Computed values

Task: estimate the vdW-DF result for hexagonal FePtSb [P-62m] (at a pressure of 2 GPa).
Answer: magnetic moment 0.88 μB per atom

Q: What does DFT-PBE give for NiCuAl2 [P4/mmm] (-4.5% biaxial strain in the (110) plane)?
A: The density of states within about 0.2 eV of the Fermi level is 0.245 states/eV per atom, the mean Fermi velocity is 8.732 10⁵ m/s, the energy relative to the unstrained cell is 51.42 meV/atom and the mean in-plane stress, positive in tension is -15.76 GPa.

Task: estimate the LDA+U+SOC result for half-Heusler CoSbTi [F-43m] (at a pressure of 2 GPa).
Answer: volume 15.5 Å³ per atom

Q: What does DFT-PBEsol give for TaNbCo4 [P-6m2] (-2.4% biaxial strain in the (0001) plane) (remark: doubtful)?
A: The density of states within about 0.4 eV of the Fermi level is 1.400 states/eV per atom, the largest spin moment on one atom is 0.051 μB, the energy relative to the unstrained cell is 21.69 meV/atom and the mean in-plane stress, positive in tension is -12.11 GPa.

Task: estimate the DFT-PBEsol result for orthorhombic InS [Pnnm] (+4.5% shear strain between [100] and [001]).
Answer: mean distance to the nearest neighbour 2.516 Å, shortest distance from S to its first shell of neighbours 2.516 Å and longest distance from S to its first shell of neighbours 2.580 Å

Task: estimate the DFT-PBEsol result for monoclinic AsNb4P5Ta2 [Cm] (-1% [010] uniaxial strain).
Answer: energy relative to the unstrained cell 1.097 meV/atom and uniaxial stress, positive in tension -2.397 GPa

Q: What does DFT (r2SCAN) give for hexagonal HfOsSi [P-62m] (+2.4% [11-20] uniaxial strain)?
A: The lattice constant a is 6.623 Å, the lattice constant c is 3.681 Å, the density is 13.95 g/cm³, the mean distance to the nearest neighbour is 2.567 Å, the shortest distance from Si to its first shell of neighbours is 2.461 Å and the longest distance from Si to its first shell of neighbours is 2.774 Å.

Q: What does DFT (LDA) give for rhombohedral Br3Li2 [R-3c] (at a pressure of 2 GPa)?
A: The density of states within about 0.2 eV of the Fermi level is 0.964 states/eV per atom.

Task: estimate the DFT (LDA) result for tetragonal O2SeSrZr [P4/mmm].
Answer: volume 18.1 Å³ per atom

Task: estimate the Vashishta (force field) result for 14H-CSi (+1.5% (10-10) biaxial strain).
Answer: volume 10.5 Å³ per atom
Measurements on unstrained CSi (P3m1) find a volume of 10.35 Å³/atom (diffraction).

Task: estimate the PBE+D3(BJ) result for monoclinic Hf3S7SeZr [Cm] (+2.4% [010] uniaxial strain).
Answer: volume 22.3 Å³ per atom

Task: estimate the DFT (LDA) result for monoclinic GeSi2 [C2/m].
Answer: calculated smallest direct gap 0.997 eV

Q: What does DFT (r2SCAN) give for hexagonal BiCu2Sn [P-6m2]?
A: The formation energy is 0.09 eV per atom.

Task: estimate the PET-MAD-S 1.6 (machine-learned potential) result for orthorhombic CuTi [Cmcm] (remark: doubtful: it relaxed to a cell whose proportions differ from the given one's by over 8%).
Answer: bulk modulus 122 GPa

Task: estimate the DFT-PBE result for tetragonal Br6K2PbSn [P4/mmm] (at a pressure of 0.5 GPa).
Answer: volume 40.5 Å³ per atom

Task: estimate the optB88-vdW result for monoclinic N5Nb3Ta2 [C2/m] (at a pressure of 16 GPa).
Answer: density of states within about 0.2 eV of the Fermi level 0.353 states/eV per atom

Task: estimate the DFT-PBE result for δ2-MoN.
Answer: volume 10.0 Å³ per atom
Measurements on MoN (P63mc) find a volume of 10.01 Å³/atom (diffraction).

Task: estimate the PBE+D3(BJ) result for orthorhombic As4Ca3SrZn2 [Amm2].
Answer: volume 28.2 Å³ per atom

Q: What does DFT (r2SCAN) give for rhombohedral GaInO3 [R-3] (+0.5% (0001) biaxial strain)?
A: The hole mass (harmonic mean over directions) is 1.932 m_e, the energy relative to the unstrained cell is 0.617 meV/atom and the mean in-plane stress, positive in tension is 1.940 GPa.

Q: What does revTPSS give for monoclinic Ge2Pd3PtSi2 [Pm] (applied [010]–[001] shear of +4.5%)?
A: The density of states within about 0.2 eV of the Fermi level is 0.260 states/eV per atom.

Q: What does GW (G₀W₀@LDA) give for tetragonal HfO4Zr [P-4m2] (+0.8% (001) biaxial strain)?
A: The calculated band gap is 5.97 eV.

Q: What does DFT-PBE give for FeTaO4 [P21/c] (-1.2% uniaxial strain along [100])?
A: The largest spin moment on one atom is 3.831 μB, the energy relative to the unstrained cell is 1.007 meV/atom and the uniaxial stress, positive in tension is -2.100 GPa.
Experimentally, unstrained FeTaO4 (P42/mnm) has an ordered moment of 2.96 μB (for Fe, 77 K).

Q: What does PET-OMat-S (machine-learned potential) give for tetragonal CaP2Pd2 [I4/mmm]?
A: The formation energy is -0.86 eV per atom.

Q: What does DFT-PBEsol give for a freestanding sheet of GeSe (uniaxial Δa/a0 = +4.8%, with a the shortest lattice vector) (remark: doubtful: the k-points may have missed a band edge, or a crossing of bands)?
A: The electron affinity is 3.75 eV.